First-principles data

MgIn2GeN4 in Pm by DFT (PBEsol) (remark: without LO-TO splitting) -> highest zone-center phonon 710 cm⁻¹
Mg3Zn4O7 in R3m by DFT (PBEsol) (remark: without LO-TO splitting) -> highest zone-center phonon 645 cm⁻¹
monoclinic LuTaS$_{4}$ in C2/c, ε = +1.5% along [001], all other strain components zero by PET-MAD-S 1.6 (machine-learned potential) (remark: without LO-TO splitting) -> highest zone-center phonon 434 cm⁻¹
tetragonal N in P4$_{2}$/mnm, under 1 GPa by HSE06+D3 (remark: without LO-TO splitting) -> highest zone-center phonon 2559 cm⁻¹; vs experiment: N2 (Pa-3) at ambient pressure: highest zone-centre phonon 2328 cm⁻¹ (Raman)
orthorhombic Fe$_{2}$PtPd in Cmmm by DFT (PBEsol) (remark: without LO-TO splitting) -> highest zone-center phonon 263 cm⁻¹
tetragonal Hg$_{5}$Zn$_{2}$Se$_{7}$ in I$\bar{4}$m2 by DFT (PBEsol) (remark: without LO-TO splitting) -> highest zone-center phonon 203 cm⁻¹
orthorhombic YGaO$_{3}$ in Pcca by r2SCAN meta-GGA (remark: without LO-TO splitting) -> highest zone-center phonon 748 cm⁻¹
monoclinic Pb$_{7}$Sn$_{3}$ in C2/m, -2% (001) biaxial strain by PET-OMAD-S (machine-learned potential) (remark: without LO-TO splitting) -> highest zone-center phonon 84 cm⁻¹